Relaxed structures from a DFT study of K on Si's site in Si (Fd-3m)

They can include metastable forms and reference structures, such as a clean host or a free molecule. Learned potentials proposed many of the starting structures, and made any amorphous part.

A periodic cell (KSi53, charge +1), relaxed in r2SCAN with forces of up to 0.13 eV/Å left:
54
Lattice="8.1665 -8.1665 0 8.1665 0 8.1665 0 -8.1665 8.1665" pbc="T T T"
Si 4.753 -3.41 2.084
Si 7.302 -5.991 2.311
Si 2.166 -0.875 2.319
Si 3.392 -4.785 3.428
Si 8.788 -10.243 3.486
Si 6.11 -7.554 3.472
Si 7.462 -8.878 4.83
Si 4.755 -6.11 4.796
Si 10.199 -6.131 4.814
Si 2.073 -3.438 4.819
Si 7.463 -3.401 4.785
Si 4.753 -0.696 4.778
Si 8.762 -12.9 6.092
Si 3.439 -7.547 6.081
Si 6.086 -10.239 6.178
Si 11.576 -10.213 6.176
Si 8.832 -7.497 6.158
Si 6.114 -4.758 6.173
Si 2.736 -5.415 6.711
Si 7.073 -1.102 7.105
Si 7.466 -11.579 7.521
Si 4.746 -8.855 7.518
Si 10.202 -8.852 7.502
Si 7.477 -6.126 7.502
Si 12.921 -6.14 7.528
Si 10.197 -3.414 7.53
Si 4.79 -3.375 7.551
K 9.083 -15.433 8.267
Si 6.12 -12.949 8.878
Si 11.585 -12.908 8.851
Si 3.384 -10.207 8.877
Si 8.837 -10.212 8.86
Si 6.117 -7.492 8.86
Si 11.559 -7.504 8.873
Si 8.832 -4.775 8.874
Si 14.294 -10.209 8.96
Si 10.192 -11.587 10.197
Si 7.477 -8.851 10.209
Si 12.911 -8.844 10.246
Si 4.739 -6.138 10.194
Si 10.21 -6.126 10.211
Si 7.491 -3.426 10.249
Si 11.565 -15.62 11.605
Si 8.876 -12.926 11.609
Si 14.249 -12.943 11.574
Si 6.128 -10.199 11.585
Si 11.558 -10.248 11.575
Si 8.842 -7.49 11.558
Si 10.21 -8.852 12.894
Si 7.473 -6.129 12.895
Si 12.911 -11.588 12.955
Si 14.266 -15.619 14.279
Si 11.565 -12.936 14.341
Si 8.896 -10.229 14.279

A periodic cell (KSi53, charge +1), relaxed in r2SCAN with forces of up to 0.16 eV/Å left:
54
Lattice="8.1665 -8.1665 0 8.1665 0 8.1665 0 -8.1665 8.1665" pbc="T T T"
K 8.836 -7.497 1.876
Si 4.772 -3.407 2.085
Si 6.934 -5.584 2.443
Si 2.585 -1.227 2.449
Si 8.859 -10.315 3.45
Si 6.015 -7.472 3.45
Si 3.382 -4.787 3.402
Si 7.506 -8.826 4.721
Si 10.184 -6.146 4.709
Si 4.699 -6.106 4.825
Si 2.063 -3.466 4.823
Si 7.469 -3.335 4.82
Si 4.827 -0.699 4.813
Si 6.123 -10.21 6.045
Si 8.806 -13.003 6.1
Si 11.591 -10.223 6.139
Si 3.332 -7.53 6.103
Si 8.847 -7.483 6.105
Si 6.109 -4.743 6.139
Si 7.505 -11.543 7.41
Si 4.79 -8.833 7.415
Si 10.213 -8.846 7.449
Si 1.803 -6.365 7.414
Si 12.904 -6.136 7.407
Si 10.197 -3.426 7.412
Si 7.715 -0.446 7.399
Si 7.486 -6.119 7.452
Si 4.769 -3.399 7.527
Si 11.445 -13.053 8.734
Si 6.074 -12.877 8.711
Si 3.46 -10.264 8.721
Si 14.415 -10.08 8.734
Si 8.839 -10.203 8.803
Si 6.13 -7.495 8.804
Si 11.568 -7.474 8.803
Si 8.859 -4.763 8.806
Si 10.192 -11.599 10.115
Si 12.962 -8.826 10.12
Si 4.736 -6.138 10.115
Si 7.505 -3.366 10.118
Si 7.49 -8.844 10.16
Si 10.211 -6.122 10.161
Si 14.272 -12.906 11.451
Si 11.59 -10.228 11.451
Si 8.85 -7.484 11.515
Si 11.675 -15.663 11.601
Si 8.831 -12.825 11.602
Si 6.153 -10.182 11.563
Si 12.93 -11.569 12.836
Si 10.242 -8.872 12.809
Si 7.46 -6.092 12.808
Si 11.566 -12.929 14.204
Si 14.36 -15.603 14.259
Si 8.899 -10.135 14.265

A periodic cell (KSi53, atomic moments summing to 0.4 μB), relaxed in r2SCAN with forces of up to 0.20 eV/Å left:
54
Lattice="8.1665 -8.1665 0 8.1665 0 8.1665 0 -8.1665 8.1665" pbc="T T T"
Si 4.76 -3.405 2.098
Si 7.426 -6.082 2.224
Si 2.083 -0.747 2.231
Si 8.813 -10.205 3.47
Si 6.136 -7.524 3.463
Si 3.401 -4.769 3.46
Si 7.469 -8.867 4.824
Si 4.778 -6.118 4.801
Si 10.209 -6.121 4.827
Si 2.054 -3.399 4.812
Si 7.473 -3.418 4.815
Si 4.742 -0.689 4.811
Si 8.784 -12.87 6.095
Si 3.466 -7.539 6.088
Si 6.099 -10.229 6.182
Si 11.566 -10.219 6.204
Si 8.838 -7.494 6.169
Si 6.111 -4.768 6.202
Si 2.751 -5.41 6.725
Si 6.913 -1.256 6.918
Si 7.468 -11.574 7.529
Si 4.755 -8.858 7.527
Si 10.2 -8.845 7.523
Si 7.487 -6.131 7.523
Si 12.931 -6.12 7.543
Si 10.216 -3.403 7.543
Si 4.757 -3.409 7.581
K 0.775 -7.402 7.987
Si 6.151 -12.958 8.903
Si 11.55 -12.947 8.882
Si 3.375 -10.178 8.902
Si 8.84 -10.215 8.884
Si 14.287 -10.212 8.931
Si 6.117 -7.492 8.884
Si 11.567 -7.492 8.888
Si 8.841 -4.765 8.888
Si 10.193 -11.596 10.226
Si 7.473 -8.859 10.237
Si 12.94 -8.836 10.243
Si 4.734 -6.139 10.225
Si 10.222 -6.111 10.234
Si 7.497 -3.394 10.245
Si 11.556 -15.634 11.626
Si 8.861 -12.94 11.628
Si 14.266 -12.93 11.57
Si 6.125 -10.205 11.628
Si 11.57 -10.233 11.57
Si 8.848 -7.485 11.573
Si 10.224 -8.85 12.908
Si 7.48 -6.111 12.909
Si 12.924 -11.575 12.952
Si 14.245 -15.598 14.271
Si 11.58 -12.921 14.35
Si 8.908 -10.253 14.271

A periodic cell (KSi53, charge +2, atomic moments summing to 0.4 μB), relaxed in r2SCAN with forces of up to 0.13 eV/Å left:
54
Lattice="8.1665 -8.1665 0 8.1665 0 8.1665 0 -8.1665 8.1665" pbc="T T T"
Si 4.767 -3.406 2.077
Si 7.233 -5.866 2.356
Si 2.303 -0.928 2.357
Si 8.794 -10.22 3.437
Si 6.106 -7.539 3.437
Si 3.39 -4.778 3.412
Si 7.485 -8.846 4.804
Si 4.758 -6.119 4.772
Si 10.213 -6.119 4.805
Si 2.051 -3.402 4.766
Si 7.468 -3.402 4.773
Si 4.77 -0.696 4.774
Si 8.796 -12.903 6.099
Si 11.57 -10.214 6.146
Si 3.427 -7.542 6.101
Si 8.849 -7.483 6.145
Si 6.115 -4.764 6.148
Si 6.118 -10.214 6.154
Si 2.52 -5.649 7.013
Si 6.995 -1.169 6.991
Si 7.495 -11.555 7.509
Si 4.777 -8.839 7.512
Si 10.212 -8.846 7.483
Si 7.486 -6.121 7.484
Si 12.922 -6.126 7.511
Si 4.76 -3.405 7.516
Si 10.206 -3.409 7.513
K 8.827 -15.67 8.488
Si 6.122 -12.92 8.839
Si 3.417 -10.214 8.844
Si 11.592 -12.91 8.915
Si 8.853 -10.193 8.853
Si 14.267 -10.229 8.912
Si 6.139 -7.478 8.854
Si 11.557 -7.487 8.852
Si 8.844 -4.774 8.852
Si 10.201 -11.547 10.208
Si 7.487 -8.845 10.2
Si 12.908 -8.836 10.207
Si 4.789 -6.13 10.213
Si 10.211 -6.121 10.2
Si 7.498 -3.42 10.208
Si 8.85 -7.485 11.547
Si 11.593 -15.597 11.609
Si 8.902 -12.911 11.603
Si 14.286 -12.917 11.582
Si 6.141 -10.194 11.573
Si 11.578 -10.217 11.58
Si 12.933 -11.565 12.947
Si 10.203 -8.838 12.894
Si 7.498 -6.128 12.893
Si 14.27 -15.593 14.263
Si 11.58 -12.917 14.32
Si 8.903 -10.233 14.263

A periodic cell (KSi53, charge +2, atomic moments summing to 0.4 μB), relaxed in r2SCAN with forces of up to 0.10 eV/Å left:
54
Lattice="8.1665 -8.1665 0 8.1665 0 8.1665 0 -8.1665 8.1665" pbc="T T T"
Si 4.757 -3.41 2.072
Si 7.253 -5.919 2.329
Si 2.253 -0.929 2.349
Si 6.103 -7.55 3.445
Si 3.385 -4.781 3.41
Si 8.778 -10.238 3.452
Si 7.47 -8.862 4.815
Si 4.765 -6.115 4.766
Si 10.194 -6.127 4.808
Si 2.051 -3.413 4.777
Si 7.457 -3.398 4.773
Si 4.749 -0.698 4.762
Si 8.777 -12.899 6.095
Si 3.435 -7.533 6.09
Si 8.834 -7.492 6.15
Si 6.098 -10.225 6.163
Si 11.561 -10.21 6.151
Si 6.117 -4.766 6.152
Si 2.597 -5.553 6.918
Si 7.041 -1.129 7.082
Si 7.478 -11.563 7.517
Si 4.761 -8.842 7.516
Si 10.199 -8.849 7.493
Si 7.478 -6.127 7.494
Si 12.912 -6.143 7.516
Si 4.763 -3.397 7.512
Si 10.192 -3.419 7.518
K 8.97 -15.563 8.406
Si 6.112 -12.938 8.846
Si 3.396 -10.217 8.849
Si 11.588 -12.9 8.909
Si 8.842 -10.201 8.857
Si 14.262 -10.236 8.939
Si 6.126 -7.484 8.859
Si 11.55 -7.499 8.863
Si 8.832 -4.778 8.864
Si 10.188 -11.554 10.214
Si 7.478 -8.848 10.203
Si 12.897 -8.846 10.227
Si 4.769 -6.137 10.211
Si 10.201 -6.129 10.205
Si 7.481 -3.438 10.228
Si 11.568 -15.606 11.603
Si 8.88 -12.917 11.606
Si 14.263 -12.935 11.595
Si 6.126 -10.196 11.57
Si 11.563 -10.227 11.593
Si 8.839 -7.49 11.553
Si 10.193 -8.838 12.905
Si 7.483 -6.143 12.905
Si 12.914 -11.579 12.96
Si 14.256 -15.621 14.272
Si 11.563 -12.935 14.33
Si 8.889 -10.234 14.276

A periodic cell (KSi127, charge +2, atomic moments summing to 0.4 μB), relaxed in r2SCAN:
128
Lattice="10.8887 -10.8887 0 10.8887 0 10.8887 0 -10.8887 10.8887" pbc="T T T"
Si 7.472 -6.114 2.057
Si 4.775 -3.416 2.058
Si 9.946 -8.604 2.331
Si 2.296 -0.954 2.346
Si 11.516 -12.97 3.446
Si 8.809 -10.258 3.443
Si 6.119 -7.495 3.399
Si 3.393 -4.77 3.4
Si 10.199 -11.576 4.802
Si 7.474 -8.84 4.777
Si 12.93 -8.845 4.796
Si 4.765 -6.123 4.76
Si 10.195 -6.111 4.778
Si 2.049 -3.416 4.779
Si 7.483 -3.405 4.76
Si 4.777 -0.691 4.779
Si 11.555 -15.638 6.117
Si 8.834 -12.943 6.147
Si 14.284 -12.925 6.132
Si 6.142 -10.223 6.115
Si 11.566 -10.21 6.14
Si 3.402 -7.488 6.116
Si 8.851 -7.492 6.131
Si 6.124 -4.764 6.123
Si 4.8 -8.838 7.449
Si 10.207 -14.293 7.496
Si 7.485 -11.57 7.496
Si 12.927 -11.569 7.494
Si 10.208 -8.849 7.494
Si 15.647 -8.847 7.496
Si 2.051 -6.094 7.453
Si 7.486 -6.124 7.483
Si 12.929 -6.128 7.496
Si 4.763 -3.402 7.483
Si 10.192 -3.429 7.458
Si 7.456 -0.694 7.456
Si 11.528 -18.317 8.785
Si 3.462 -10.241 8.783
Si 8.839 -15.653 8.852
Si 14.29 -15.646 8.852
Si 6.122 -12.935 8.853
Si 11.566 -12.929 8.853
Si 17.007 -12.929 8.853
Si 8.848 -10.21 8.853
Si 14.287 -10.209 8.854
Si 6.131 -7.486 8.851
Si 11.567 -7.489 8.854
Si 8.847 -4.769 8.854
Si 2.593 -8.29 9.658
Si 9.795 -1.092 9.823
Si 10.212 -16.996 10.216
Si 7.49 -14.285 10.212
Si 12.933 -14.283 10.206
Si 4.779 -11.561 10.216
Si 10.209 -11.567 10.21
Si 15.643 -11.573 10.208
Si 12.926 -8.85 10.211
Si 18.353 -8.856 10.215
Si 7.494 -8.843 10.206
Si 4.793 -6.096 10.208
Si 10.204 -6.133 10.207
Si 15.644 -6.132 10.213
Si 7.462 -3.425 10.206
Si 12.921 -3.423 10.215
K 11.715 -20.983 11.166
Si 8.828 -18.361 11.543
Si 3.417 -12.949 11.544
Si 14.346 -18.318 11.613
Si 6.123 -15.654 11.557
Si 11.571 -15.637 11.569
Si 17.017 -15.648 11.587
Si 19.68 -12.985 11.625
Si 8.85 -12.926 11.572
Si 14.289 -12.931 11.575
Si 6.141 -10.205 11.569
Si 11.567 -10.209 11.574
Si 16.996 -10.214 11.571
Si 8.846 -7.487 11.575
Si 14.285 -7.492 11.574
Si 11.563 -4.78 11.571
Si 12.926 -16.987 12.927
Si 10.209 -14.285 12.928
Si 15.648 -14.291 12.932
Si 7.491 -11.567 12.929
Si 12.929 -11.569 12.928
Si 18.338 -11.572 12.935
Si 4.789 -8.85 12.926
Si 15.645 -8.851 12.929
Si 10.207 -8.847 12.928
Si 7.485 -6.128 12.932
Si 12.926 -6.132 12.929
Si 10.204 -3.438 12.934
Si 14.321 -21.056 14.327
Si 17.015 -18.371 14.302
Si 11.608 -18.346 14.324
Si 19.725 -15.665 14.308
Si 8.852 -15.647 14.287
Si 14.293 -15.649 14.303
Si 6.129 -12.923 14.288
Si 11.569 -12.929 14.289
Si 17.001 -12.941 14.307
Si 8.847 -10.207 14.29
Si 14.288 -10.211 14.291
Si 11.565 -7.488 14.291
Si 10.204 -11.572 15.641
Si 7.487 -8.85 15.649
Si 12.933 -8.843 15.641
Si 15.65 -17.014 15.657
Si 12.925 -14.288 15.65
Si 18.371 -14.295 15.66
Si 15.647 -11.566 15.653
Si 10.21 -6.13 15.654
Si 17 -21.082 17.01
Si 14.296 -18.367 17.03
Si 19.728 -18.373 17.014
Si 11.582 -15.664 17.01
Si 17.01 -15.655 17.023
Si 8.847 -12.928 17.004
Si 14.293 -12.936 17.015
Si 11.568 -10.208 16.988
Si 12.922 -11.56 18.346
Si 10.214 -8.857 18.345
Si 18.373 -17.017 18.38
Si 15.649 -14.291 18.381
Si 19.688 -21.065 19.688
Si 17.009 -18.371 19.741
Si 14.294 -15.656 19.741
Si 11.601 -12.975 19.688

A periodic cell (KSi53, charge +2, net moment 1 μB), relaxed in HSE06:
54
Lattice="8.1665 -8.1665 0 8.1665 0 8.1665 0 -8.1665 8.1665" pbc="T T T"
Si 4.759 -3.41 2.079
Si 7.241 -5.903 2.343
Si 2.266 -0.936 2.353
Si 6.105 -7.558 3.447
Si 3.391 -4.78 3.422
Si 8.774 -10.234 3.452
Si 7.477 -8.857 4.822
Si 4.772 -6.12 4.764
Si 10.198 -6.131 4.812
Si 2.051 -3.403 4.77
Si 7.456 -3.404 4.771
Si 4.754 -0.707 4.765
Si 8.785 -12.891 6.089
Si 3.443 -7.535 6.087
Si 6.102 -10.226 6.161
Si 11.566 -10.217 6.152
Si 8.84 -7.492 6.159
Si 6.114 -4.766 6.152
Si 2.616 -5.541 6.9
Si 7.071 -1.1 7.106
Si 7.487 -11.556 7.513
Si 10.207 -8.853 7.489
Si 4.772 -8.84 7.513
Si 7.478 -6.124 7.489
Si 12.91 -6.144 7.517
Si 4.769 -3.396 7.511
Si 10.192 -3.425 7.519
K 9.005 -15.516 8.434
Si 6.114 -12.93 8.839
Si 3.404 -10.219 8.84
Si 11.598 -12.897 8.906
Si 8.846 -10.195 8.857
Si 14.264 -10.237 8.941
Si 6.136 -7.484 8.857
Si 11.546 -7.497 8.864
Si 8.836 -4.788 8.864
Si 10.195 -11.549 10.207
Si 7.481 -8.85 10.205
Si 12.892 -8.844 10.223
Si 4.779 -6.137 10.206
Si 10.21 -6.123 10.212
Si 7.488 -3.444 10.225
Si 8.844 -7.489 11.549
Si 11.582 -15.603 11.609
Si 8.894 -12.912 11.61
Si 14.267 -12.935 11.597
Si 6.132 -10.197 11.572
Si 11.566 -10.229 11.597
Si 10.196 -8.835 12.901
Si 7.493 -6.141 12.901
Si 12.919 -11.58 12.959
Si 14.258 -15.615 14.269
Si 11.567 -12.934 14.328
Si 8.894 -10.238 14.271

A periodic cell (KSi53, net moment 1 μB), relaxed in HSE06 with forces of up to 0.10 eV/Å left:
54
Lattice="8.1665 -8.1665 0 8.1665 0 8.1665 0 -8.1665 8.1665" pbc="T T T"
K 8.715 -7.338 1.895
Si 4.93 -3.567 2.139
Si 2.48 -1.124 2.251
Si 6.779 -5.419 2.534
Si 8.852 -10.277 3.39
Si 3.391 -4.808 3.433
Si 5.98 -7.445 3.451
Si 7.501 -8.808 4.681
Si 10.172 -6.141 4.677
Si 2.047 -3.424 4.773
Si 4.794 -0.687 4.772
Si 4.669 -6.149 4.881
Si 7.511 -3.306 4.887
Si 6.14 -10.206 6.021
Si 8.869 -13.008 6.078
Si 11.596 -10.231 6.119
Si 8.843 -7.48 6.094
Si 6.093 -4.734 6.143
Si 3.313 -7.536 6.181
Si 7.543 -11.543 7.356
Si 4.8 -8.871 7.433
Si 10.217 -8.852 7.432
Si 12.91 -6.176 7.354
Si 7.478 -6.116 7.447
Si 10.235 -3.441 7.433
Si 1.795 -6.349 7.482
Si 4.759 -3.395 7.539
Si 7.712 -0.432 7.483
Si 6.155 -12.954 8.605
Si 11.445 -13.042 8.702
Si 14.402 -10.082 8.706
Si 3.561 -10.366 8.77
Si 8.847 -10.21 8.8
Si 6.133 -7.501 8.811
Si 11.575 -7.48 8.798
Si 8.861 -4.772 8.812
Si 10.204 -11.605 10.117
Si 12.966 -8.838 10.118
Si 4.727 -6.123 10.098
Si 7.485 -3.364 10.1
Si 7.494 -8.856 10.171
Si 10.219 -6.13 10.171
Si 14.288 -12.927 11.447
Si 11.578 -10.216 11.467
Si 8.858 -7.496 11.535
Si 11.642 -15.665 11.554
Si 8.806 -12.784 11.619
Si 6.174 -10.2 11.599
Si 12.939 -11.575 12.821
Si 7.471 -6.104 12.83
Si 10.239 -8.874 12.862
Si 14.372 -15.67 14.242
Si 11.567 -12.944 14.183
Si 8.904 -10.117 14.35

A periodic cell (KSi53, charge -2, net moment 1 μB), relaxed in HSE06:
54
Lattice="8.1665 -8.1665 0 8.1665 0 8.1665 0 -8.1665 8.1665" pbc="T T T"
K 8.86 -7.478 1.915
Si 4.76 -3.405 1.952
Si 6.831 -5.464 2.592
Si 2.713 -1.337 2.598
Si 8.832 -10.296 3.432
Si 6.034 -7.502 3.43
Si 3.422 -4.745 3.376
Si 7.49 -8.843 4.706
Si 10.209 -6.123 4.712
Si 4.713 -6.133 4.777
Si 2.034 -3.454 4.779
Si 7.493 -3.347 4.784
Si 4.82 -0.673 4.782
Si 8.903 -13.019 6.13
Si 6.123 -10.21 6.067
Si 11.594 -10.233 6.103
Si 8.848 -7.485 6.095
Si 3.315 -7.431 6.13
Si 6.098 -4.74 6.102
Si 7.523 -11.576 7.39
Si 10.223 -8.861 7.439
Si 4.757 -8.811 7.389
Si 12.94 -6.161 7.384
Si 7.472 -6.111 7.439
Si 10.171 -3.392 7.384
Si 4.763 -3.404 7.511
Si 1.823 -6.345 7.558
Si 7.714 -0.451 7.569
Si 11.473 -13.026 8.672
Si 6.13 -12.941 8.698
Si 3.392 -10.202 8.699
Si 14.39 -10.111 8.668
Si 8.835 -10.213 8.807
Si 6.119 -7.498 8.807
Si 11.576 -7.474 8.803
Si 8.858 -4.756 8.803
Si 10.224 -11.607 10.11
Si 12.974 -8.86 10.105
Si 4.726 -6.108 10.109
Si 7.474 -3.358 10.107
Si 7.471 -8.863 10.179
Si 10.22 -6.113 10.174
Si 14.301 -12.934 11.479
Si 6.097 -10.235 11.544
Si 11.566 -10.199 11.479
Si 8.846 -7.487 11.531
Si 11.667 -15.633 11.607
Si 8.866 -12.835 11.608
Si 12.934 -11.566 12.835
Si 10.218 -8.854 12.882
Si 7.479 -6.116 12.883
Si 11.576 -12.922 14.23
Si 14.384 -15.707 14.3
Si 8.791 -10.113 14.3

A periodic cell (KSi53, charge -1, net moment 2 μB), relaxed in HSE06:
54
Lattice="8.1665 -8.1665 0 8.1665 0 8.1665 0 -8.1665 8.1665" pbc="T T T"
K 8.845 -7.491 1.854
Si 4.761 -3.408 1.95
Si 6.879 -5.511 2.558
Si 2.66 -1.287 2.562
Si 8.832 -10.306 3.436
Si 6.026 -7.5 3.437
Si 3.41 -4.756 3.356
Si 7.494 -8.84 4.72
Si 10.207 -6.127 4.72
Si 4.699 -6.122 4.778
Si 2.046 -3.466 4.781
Si 7.48 -3.339 4.773
Si 4.823 -0.687 4.772
Si 8.885 -13.01 6.127
Si 6.116 -10.213 6.063
Si 11.585 -10.223 6.102
Si 3.325 -7.454 6.122
Si 8.847 -7.482 6.096
Si 6.111 -4.75 6.098
Si 7.518 -11.57 7.393
Si 10.216 -8.852 7.441
Si 4.765 -8.81 7.4
Si 12.933 -6.158 7.387
Si 7.478 -6.116 7.444
Si 10.171 -3.398 7.394
Si 1.856 -6.317 7.521
Si 4.768 -3.402 7.493
Si 7.673 -0.492 7.514
Si 11.484 -13.008 8.686
Si 6.106 -12.918 8.705
Si 3.419 -10.226 8.708
Si 14.373 -10.121 8.689
Si 8.84 -10.214 8.801
Si 6.124 -7.494 8.809
Si 11.575 -7.474 8.799
Si 8.858 -4.761 8.805
Si 10.226 -11.593 10.113
Si 12.961 -8.852 10.111
Si 4.735 -6.105 10.106
Si 7.478 -3.367 10.107
Si 7.486 -8.854 10.166
Si 10.211 -6.125 10.166
Si 14.299 -12.93 11.477
Si 6.11 -10.222 11.518
Si 11.575 -10.204 11.487
Si 8.84 -7.482 11.532
Si 11.67 -15.628 11.598
Si 8.87 -12.831 11.601
Si 12.937 -11.572 12.838
Si 10.219 -8.853 12.866
Si 7.474 -6.108 12.875
Si 11.575 -12.918 14.229
Si 14.368 -15.688 14.285
Si 8.815 -10.128 14.285

A periodic cell (KSi53, charge -1), relaxed in HSE06:
54
Lattice="8.1665 -8.1665 0 8.1665 0 8.1665 0 -8.1665 8.1665" pbc="T T T"
K 8.848 -7.486 1.881
Si 4.765 -3.401 1.996
Si 6.899 -5.542 2.5
Si 2.629 -1.264 2.5
Si 8.83 -10.309 3.429
Si 6.021 -7.504 3.429
Si 3.403 -4.765 3.381
Si 7.498 -8.836 4.699
Si 10.198 -6.135 4.695
Si 4.709 -6.134 4.79
Si 2.034 -3.456 4.791
Si 7.492 -3.347 4.791
Si 4.818 -0.673 4.791
Si 8.888 -13.018 6.129
Si 6.127 -10.204 6.056
Si 11.588 -10.228 6.105
Si 8.848 -7.484 6.087
Si 3.314 -7.448 6.129
Si 6.104 -4.746 6.103
Si 7.525 -11.557 7.392
Si 10.216 -8.852 7.433
Si 4.774 -8.808 7.396
Si 12.924 -6.158 7.391
Si 7.48 -6.116 7.434
Si 10.171 -3.411 7.393
Si 1.843 -6.324 7.548
Si 4.764 -3.403 7.499
Si 7.691 -0.476 7.551
Si 11.482 -13.014 8.672
Si 6.118 -12.918 8.695
Si 3.412 -10.217 8.695
Si 14.38 -10.119 8.671
Si 8.844 -10.207 8.803
Si 6.128 -7.49 8.806
Si 11.57 -7.479 8.802
Si 8.852 -4.764 8.805
Si 10.228 -11.597 10.105
Si 12.963 -8.864 10.102
Si 4.735 -6.103 10.101
Si 7.47 -3.367 10.102
Si 7.487 -8.848 10.165
Si 10.211 -6.124 10.165
Si 14.294 -12.928 11.483
Si 6.125 -10.206 11.547
Si 11.573 -10.207 11.486
Si 8.845 -7.483 11.535
Si 11.677 -15.636 11.594
Si 8.862 -12.827 11.596
Si 12.934 -11.569 12.843
Si 10.218 -8.856 12.874
Si 7.475 -6.113 12.877
Si 11.567 -12.931 14.217
Si 14.38 -15.693 14.296
Si 8.807 -10.119 14.295

A periodic cell (KSi53, charge +1, net moment 2 μB), relaxed in HSE06:
54
Lattice="8.1665 -8.1665 0 8.1665 0 8.1665 0 -8.1665 8.1665" pbc="T T T"
Si 4.726 -3.408 2.061
Si 7.135 -5.881 2.285
Si 2.315 -1.075 2.359
Si 8.762 -10.273 3.448
Si 6.075 -7.557 3.424
Si 3.374 -4.791 3.417
Si 10.165 -6.152 4.731
Si 7.463 -8.859 4.777
Si 4.757 -6.138 4.761
Si 2.032 -3.435 4.793
Si 7.48 -3.385 4.761
Si 4.777 -0.68 4.768
Si 8.739 -12.918 6.099
Si 6.076 -10.225 6.115
Si 11.567 -10.207 6.121
Si 3.404 -7.535 6.074
Si 8.825 -7.496 6.122
Si 6.113 -4.754 6.113
Si 2.63 -5.491 6.807
Si 7.439 -0.709 7.436
Si 7.448 -11.547 7.49
Si 4.753 -8.841 7.482
Si 10.198 -8.849 7.46
Si 7.469 -6.119 7.455
Si 12.879 -6.147 7.455
Si 10.16 -3.433 7.45
Si 4.838 -3.32 7.471
Si 6.051 -12.922 8.789
Si 11.657 -12.82 8.815
Si 3.385 -10.25 8.777
Si 8.826 -10.191 8.826
Si 6.128 -7.489 8.825
Si 11.537 -7.492 8.841
Si 8.827 -4.784 8.839
K 9.436 -15.161 8.915
Si 14.325 -10.162 8.865
Si 10.184 -11.563 10.159
Si 7.466 -8.85 10.192
Si 12.892 -8.858 10.184
Si 4.751 -6.135 10.153
Si 10.191 -6.128 10.194
Si 7.461 -3.433 10.184
Si 8.827 -7.488 11.548
Si 11.59 -15.65 11.579
Si 8.835 -12.906 11.564
Si 14.249 -12.942 11.553
Si 6.115 -10.207 11.56
Si 11.541 -10.225 11.554
Si 12.89 -11.587 12.911
Si 10.174 -8.858 12.893
Si 7.448 -6.145 12.89
Si 14.288 -15.649 14.301
Si 11.526 -12.953 14.262
Si 8.829 -10.191 14.292

A periodic cell (KSi53, charge +2, net moment 1 μB), relaxed in DD-RSH-CAM:
54
Lattice="8.1665 -8.1665 0 8.1665 0 8.1665 0 -8.1665 8.1665" pbc="T T T"
Si 4.759 -3.409 2.077
Si 7.244 -5.907 2.342
Si 2.262 -0.934 2.352
Si 6.106 -7.56 3.448
Si 3.391 -4.78 3.422
Si 8.771 -10.234 3.453
Si 7.476 -8.857 4.824
Si 4.772 -6.119 4.764
Si 10.198 -6.131 4.812
Si 2.052 -3.404 4.77
Si 7.457 -3.403 4.771
Si 4.755 -0.705 4.765
Si 8.784 -12.892 6.091
Si 3.442 -7.535 6.088
Si 6.101 -10.226 6.162
Si 11.566 -10.216 6.152
Si 8.84 -7.492 6.159
Si 6.115 -4.766 6.152
Si 2.621 -5.537 6.896
Si 7.068 -1.103 7.106
Si 7.487 -11.556 7.514
Si 10.207 -8.853 7.488
Si 4.772 -8.84 7.514
Si 7.478 -6.124 7.488
Si 12.91 -6.144 7.518
Si 4.769 -3.396 7.509
Si 10.192 -3.425 7.519
K 9.005 -15.516 8.432
Si 6.115 -12.932 8.839
Si 3.403 -10.218 8.84
Si 11.597 -12.898 8.908
Si 8.847 -10.195 8.857
Si 14.264 -10.237 8.945
Si 6.136 -7.484 8.857
Si 11.545 -7.497 8.864
Si 8.836 -4.788 8.863
Si 10.194 -11.548 10.207
Si 7.481 -8.85 10.204
Si 12.89 -8.844 10.224
Si 4.78 -6.138 10.206
Si 10.211 -6.122 10.211
Si 7.488 -3.446 10.225
Si 8.844 -7.489 11.547
Si 11.581 -15.602 11.608
Si 8.895 -12.912 11.61
Si 14.266 -12.935 11.598
Si 6.131 -10.198 11.572
Si 11.566 -10.23 11.598
Si 10.196 -8.834 12.9
Si 7.494 -6.141 12.9
Si 12.919 -11.58 12.96
Si 14.26 -15.614 14.27
Si 11.568 -12.934 14.329
Si 8.895 -10.237 14.273

A periodic cell (KSi53, net moment 1 μB), relaxed in DD-RSH-CAM with forces of up to 0.10 eV/Å left:
54
Lattice="8.1665 -8.1665 0 8.1665 0 8.1665 0 -8.1665 8.1665" pbc="T T T"
K 8.717 -7.343 1.903
Si 4.925 -3.561 2.132
Si 2.488 -1.132 2.264
Si 6.781 -5.422 2.537
Si 8.851 -10.28 3.396
Si 3.389 -4.807 3.425
Si 5.979 -7.447 3.454
Si 7.502 -8.807 4.679
Si 10.171 -6.143 4.675
Si 2.049 -3.43 4.775
Si 4.799 -0.688 4.773
Si 4.665 -6.143 4.879
Si 7.505 -3.303 4.883
Si 6.141 -10.204 6.019
Si 8.864 -13.007 6.081
Si 11.589 -10.224 6.118
Si 8.845 -7.482 6.091
Si 6.1 -4.74 6.144
Si 3.315 -7.537 6.179
Si 7.543 -11.538 7.36
Si 4.803 -8.871 7.431
Si 10.213 -8.847 7.435
Si 12.905 -6.175 7.357
Si 7.484 -6.122 7.449
Si 10.235 -3.443 7.431
Si 1.795 -6.35 7.486
Si 4.757 -3.394 7.529
Si 7.711 -0.433 7.486
Si 6.156 -12.956 8.606
Si 11.447 -13.04 8.703
Si 14.401 -10.086 8.705
Si 3.562 -10.367 8.765
Si 8.846 -10.206 8.801
Si 6.135 -7.504 8.811
Si 11.572 -7.479 8.8
Si 8.863 -4.772 8.811
Si 10.202 -11.602 10.116
Si 12.965 -8.836 10.117
Si 4.73 -6.125 10.098
Si 7.488 -3.367 10.1
Si 7.496 -8.854 10.171
Si 10.216 -6.131 10.17
Si 14.283 -12.921 11.448
Si 11.583 -10.219 11.466
Si 8.859 -7.496 11.537
Si 11.644 -15.664 11.557
Si 8.808 -12.783 11.621
Si 6.173 -10.198 11.591
Si 12.938 -11.574 12.827
Si 7.469 -6.102 12.826
Si 10.241 -8.876 12.858
Si 14.372 -15.664 14.245
Si 11.566 -12.947 14.181
Si 8.904 -10.119 14.349
